rhombohedral MgZn₃O₄ [R3m]; DFT (PBE); computed smallest direct gap: 1.029 eV [lab value: MgZn3O4 (alloy, P63mc): band gap = 3.83 eV (film, optical absorption)]
Pt₂STe, ultrathin sheet; HSE06 hybrid DFT (remark: doubtful); vacuum work function: 4.99 eV
rhombohedral Pb₆GaBi [R-3m]; r2SCAN meta-GGA (remark: doubtful: it includes the strain energy of another functional's geometry); ΔE_f: 0.10 eV/atom
cubic AuSb₂ [Fm-3m], in the unit cell of AuGa₂; DFT (PBEsol); mean nearest-neighbour distance: 2.634 Å; avg. NN distance at the Sb site (4 neighbors): 2.634 Å
orthorhombic Zn₂SSe [Amm2]; rev-vdW-DF2; V/N: 20.0 A^3/atom
monoclinic W₂GeSiO₈ [C2/m]; SevenNet-0 (machine-learned potential) (remark: without LO-TO splitting); ω_max(Γ): 784 cm-1
tetragonal Sr₂PbTiO₆ [I4/m]; rSCAN (remark: doubtful); hole eff. mass (directional harmonic avg.): 2.318 m₀
Pb2HfTiO6 [P4/mmm]; HSE06 hybrid DFT; computed E_gap: 2.84 eV
tetragonal RuCoAl₂ [P4/mmm], pressurized to 3 GPa; DFT (PBE); V/N: 12.5 A^3/atom
Zn2FeSi [Fm-3m], at 12 GPa; r2SCAN meta-GGA; magnetic moment: 0.49 μB per atom
orthorhombic VSnS₄ [Cmmm], pressurized to 2 GPa; MS2; magnetic moment: 0.18 μB per atom
BaAl2TiO6 [P4/mmm]; DFT (PBE); hole eff. mass (directional harmonic avg.): 1.738 m₀